Task: estimate the OFR2 result for ZrCuF6 (I4/m, #87).
Answer: magnetic moment 0.1 μB per atom

Q: What does hybrid DFT (HSE06) give for Ga3Fe (P4_2/mnm, #136) (+1.5% [100] uniaxial strain)?
A: The lattice constant c is 6.421 Å, the density is 7.064 g/cm³, the mean distance to the nearest neighbour is 2.360 Å, the shortest distance from Fe to its first shell of neighbours is 2.341 Å, the longest distance from Fe to its first shell of neighbours is 2.759 Å and the mean transverse strain is -0.409 %.
When unstrained Ga3Fe (tetragonal Ga3Fe type, P42/mnm) is measured, a = 6.263, c = 6.555 Å (powder, X-ray diffraction).

Task: estimate the DFT (PBEsol) result for Ti3Zr3CN2 (P31m, #157).
Answer: formation energy -1.1 eV per atom

Task: estimate the DFT-LDA result for Pb4H6Cl10Si4 (P-1, #2) (-2.4% [100] uniaxial strain) (remark: doubtful).
Answer: hole mass (harmonic mean over directions) 4.599 m_e

Q: What does PET-OMat-S (machine-learned potential) give for In3Ti5 (Cmmm, #65)?
A: The bulk modulus is 93 GPa.

Task: estimate the WC result for Mn2LaBaS5 (P4/mmm, #123).
Answer: density of states within about 0.2 eV of the Fermi level 0.368 states/eV per atom, spin polarisation near the Fermi level -6.75 %, largest spin moment on one atom 3.590 μB, magnetocrystalline anisotropy (positive for an easy axis) 0.013 meV/atom, magnetocrystalline anisotropy per volume (positive for an easy axis) 0.094 MJ/m³ and orbital moment of the most magnetic element 0.008 μB

Q: What does MACE-MPA-0 (machine-learned potential) give for PbGeTe6 (P4/mmm, #123)?
A: The elastic constant C44 is 7.94 GPa, the Poisson's ratio (Hill average) is 0.320, the longitudinal speed of sound in a polycrystal is 3.068 km/s, the transverse speed of sound in a polycrystal is 1.578 km/s and the elastic Debye temperature is 165.5 K.

Q: What does r2SCAN+SOC give for RuCr3V2 (R-3m, #166) (in the Ta2Cr3Ru lattice)?
A: The computed band gap is 0.0 eV.

Q: What does vdW-DF-cx give for C4H10NO5Re (Pca21) (at 1.5 GPa)?
A: The computed smallest direct gap is 3.757 eV.

Task: estimate the DFT-LDA result for ZnNiAs (F-43m, #216) (remark: doubtful: it includes the strain energy of another functional's geometry).
Answer: formation energy -0.2 eV per atom

Task: estimate the DFT (r2SCAN) result for TiAl3-type InPd3.
Answer: density of states within about 0.2 eV of the Fermi level 0.383 states/eV per atom and mean Fermi velocity 6.836 10⁵ m/s

Task: estimate the DFT (r2SCAN) result for GeSe (P6_3/mmc, #194) ((10-10) biaxial strain, ε = +1.2%).
Answer: volume 23 Å³ per atom
In the lab, unstrained GeSe (Pnma) shows a volume of 22.57 Å³/atom (diffraction).

Q: What does Stillinger-Weber (force field) give for 4H-ZnS (P63mc) (-2% uniaxial strain along [1-100])?
A: The energy relative to the unstrained cell is 1.699 meV/atom and the uniaxial stress, positive in tension is -1.459 GPa.

Q: What does SevenNet-l3i5 (machine-learned potential) give for L21 InNi2U ((001) biaxial strain, ε = +2.4%)?
A: The volume is 17 Å³ per atom.

Task: estimate the HSE12s result for TiAg2MgSe4 (I-4, #82).
Answer: volume 26 Å³ per atom

Task: estimate the vdW-DF-C09 result for Mn2Ir5Rh5 (Pmmm).
Answer: density of states within about 0.4 eV of the Fermi level 1.041 states/eV per atom, spin polarisation near the Fermi level 22.63 % and largest spin moment on one atom 2.651 μB